Calculated properties

Task: estimate the r²SCAN result for dimagnesium silicate [#55].
Answer: theoretical density 3.80 g/cm3, energy relative to competing phases 171 meV atom⁻¹ and cohesive energy (E_coh) 5.69 eV per atom
In the lab, Mg2SiO4 (forsterite, Pnma) shows a density of 3.22 g/cm³ (theoretical density).

Q: What does r²SCAN+rVV10 give for zirconium monoarsenide [#225] (no spin)?
A: The theoretical density is 6.84 g/cm3, the cohesive energy (E_coh) is 5.81 eV per atom and the D(EF) is 0.497 per eV per atom.

Task: estimate the r²SCAN+rVV10 result for Ta2VBi [P4/nmm].
Answer: theoretical density 12.35 g/cm3, energy relative to competing phases 105 meV atom⁻¹, cohesive energy (E_coh) 5.99 eV per atom and D(EF) 0.92 per eV per atom

Task: estimate the r²SCAN+rVV10 result for SiTe3 [#2] (no spin).
Answer: theoretical density 4.92 g/cm3 and cohesive energy (E_coh) 3.08 eV per atom

Q: What does r²SCAN+rVV10 give for zinc-blende InAs [F-43m]?
A: The theoretical density is 5.60 g/cm3, the energy relative to competing phases is -274 meV atom⁻¹ and the cohesive energy (E_coh) is 3.21 eV per atom.
In the lab, it shows a density of 5.67 g/cm³ (cubic, 298 K) and a cohesive energy of 3.08 eV per atom (with the zero-point energy taken out).

Q: What does r²SCAN+rVV10 give for titanium oxynitrate [#5]?
A: The theoretical density is 2.60 g/cm3 and the cohesive energy (E_coh) is 4.58 eV per atom.

Q: What does r²SCAN+U give for Ba2NiPdO5 [#129]?
A: The theoretical density is 6.60 g/cm3, the energy relative to competing phases is 170 meV atom⁻¹ and the D(EF) is 0.35 per eV per atom.

Task: estimate the r²SCAN+rVV10 result for RuTaO5 [#14].
Answer: theoretical density 7.50 g/cm3, energy relative to competing phases 68 meV atom⁻¹, cohesive energy (E_coh) 6.22 eV per atom and D(EF) 0.21 per eV per atom

Task: estimate the r²SCAN+rVV10 result for silicon ditelluride [#122].
Answer: theoretical density 4.73 g/cm3 and cohesive energy (E_coh) 3.35 eV per atom
In the lab, SiTe2 (CdI2 type, P-3m1) shows a density of 4.39 g/cm³ (pycnometry).

Q: What does r²SCAN give for CrRhSn2 [#164]?
A: The theoretical density is 8.47 g/cm3, the energy relative to competing phases is 28 meV atom⁻¹, the cohesive energy (E_coh) is 4.14 eV per atom and the D(EF) is 0.30 per eV per atom.

Q: What does r²SCAN+rVV10 give for RuHg3Sn [#166]?
A: The theoretical density is 11.47 g/cm3, the energy relative to competing phases is 81 meV atom⁻¹, the cohesive energy (E_coh) is 2.46 eV per atom and the D(EF) is 0.16 per eV per atom.

Task: estimate the r²SCAN+rVV10 result for HgBeO2 [#199].
Answer: theoretical density 7.63 g/cm3, energy relative to competing phases 244 meV atom⁻¹ and cohesive energy (E_coh) 4.07 eV per atom

Q: What does r²SCAN give for GeRu2O6 [#113]?
A: The theoretical density is 6.76 g/cm3, the energy relative to competing phases is 5 meV atom⁻¹, the cohesive energy (E_coh) is 5.12 eV per atom and the D(EF) is 0.24 per eV per atom.

Task: estimate the r²SCAN+rVV10 result for ScSnSbS5 [#11].
Answer: theoretical density 3.59 g/cm3, energy relative to competing phases 58 meV atom⁻¹ and cohesive energy (E_coh) 4.16 eV per atom

Q: What does r²SCAN give for SrNbVO6 [#18]?
A: The theoretical density is 4.38 g/cm3, the energy relative to competing phases is 1 meV atom⁻¹ and the cohesive energy (E_coh) is 6.31 eV per atom.

Task: estimate the r²SCAN result for SrCoSb2S5 [P212121].
Answer: theoretical density 4.39 g/cm3, energy relative to competing phases 73 meV atom⁻¹ and cohesive energy (E_coh) 3.72 eV per atom

Q: What does r²SCAN+rVV10 give for nickel monosulfide [#129]?
A: The theoretical density is 4.66 g/cm3, the cohesive energy (E_coh) is 4.33 eV per atom and the D(EF) is 0.999 per eV per atom.
In the lab, NiS (phase not stated) shows a density of 5.4 g/cm³ and a cohesive energy of 189 kcal/mol.

Q: What does r²SCAN give for Sr2LaO3 [#164]?
A: The theoretical density is 5.87 g/cm3, the energy relative to competing phases is 58 meV atom⁻¹, the cohesive energy (E_coh) is 5.64 eV per atom and the D(EF) is 0.23 per eV per atom.

Task: estimate the r²SCAN+rVV10 result for SrSnTa2O8 [#15] (no spin).
Answer: theoretical density 7.68 g/cm3 and cohesive energy (E_coh) 6.66 eV per atom

Task: estimate the r²SCAN result for MgAl3GeN5 [#113].
Answer: theoretical density 3.77 g/cm3, energy relative to competing phases 41 meV atom⁻¹ and cohesive energy (E_coh) 5.26 eV per atom

Task: estimate the r²SCAN result for HfSi3 [#51].
Answer: theoretical density 5.99 g/cm3, energy relative to competing phases 38 meV atom⁻¹, cohesive energy (E_coh) 5.48 eV per atom and D(EF) 0.13 per eV per atom

Task: estimate the GGA-PBEsol result for ZrTaCo2 [#11].
Answer: theoretical density 11.00 g/cm3, energy relative to competing phases 26 meV atom⁻¹ and D(EF) 1.03 per eV per atom

Task: estimate the r²SCAN result for Mn2FeCo [#99].
Answer: theoretical density 7.50 g/cm3, energy relative to competing phases 55 meV atom⁻¹, cohesive energy (E_coh) 4.08 eV per atom and D(EF) 0.39 per eV per atom

Q: What does r²SCAN give for Y4B3 [Pmmm]?
A: The theoretical density is 4.59 g/cm3, the energy relative to competing phases is 29 meV atom⁻¹, the cohesive energy (E_coh) is 5.38 eV per atom and the D(EF) is 0.55 per eV per atom.